Q: What does r2SCAN give for AlNbO4 in P-421m, tetragonal?
A: The elastic shear modulus is 119 GPa and the E-modulus is 303 GPa.

Q: What does r2SCAN give for Sc2ZrCo in Pnma, orthorhombic?
A: The elastic shear modulus is 31 GPa and the E-modulus is 83 GPa.

Task: estimate the r2SCAN result for double perovskite Sr2LuIrO6.
Answer: elastic shear modulus 66 GPa and E-modulus 174 GPa

Q: What does r²SCAN+rVV10 give for Cs2TaNiSe4 in C2/c, monoclinic?
A: The elastic shear modulus is 7 GPa and the E-modulus is 19 GPa.

Q: What does r2SCAN give for CaIn5O8 in F-43m, cubic?
A: The elastic shear modulus is 42 GPa and the E-modulus is 113 GPa.

Task: estimate the r2SCAN result for La3Mg7In4 in Immm.
Answer: elastic shear modulus 27 GPa and E-modulus 67 GPa

Q: What does LDA give for Ti3SnC2 in P63/mmc, hexagonal?
A: The elastic shear modulus is 129 GPa and the E-modulus is 313 GPa.
Measurements on it find a Young's modulus of 245 GPa (312 MAX phase, polycrystal, 3 mN load, grains in multiphase sample, histogram peak, nanoindentation).

Task: estimate the r²SCAN+rVV10 result for CdSnSbAs in I212121, orthorhombic.
Answer: elastic shear modulus 22 GPa and E-modulus 57 GPa

Q: What does r2SCAN give for CuZr4S8 in P3m1, trigonal?
A: The elastic shear modulus is 29 GPa and the E-modulus is 71 GPa.

Task: estimate the r²SCAN+rVV10 result for Cu5Zn8 in I-43m, cubic.
Answer: elastic shear modulus 74 GPa and E-modulus 187 GPa
When Cu5Zn8 (I-43m) is measured, the Young's modulus is 186.8 GPa (polycrystal, film, nanoindentation).

Task: estimate the r2SCAN result for DyMnOs in Imma, orthorhombic.
Answer: elastic shear modulus 54 GPa and E-modulus 143 GPa

Q: What does r2SCAN give for Li5As4 in C2/m, monoclinic?
A: The elastic shear modulus is 21 GPa and the E-modulus is 53 GPa.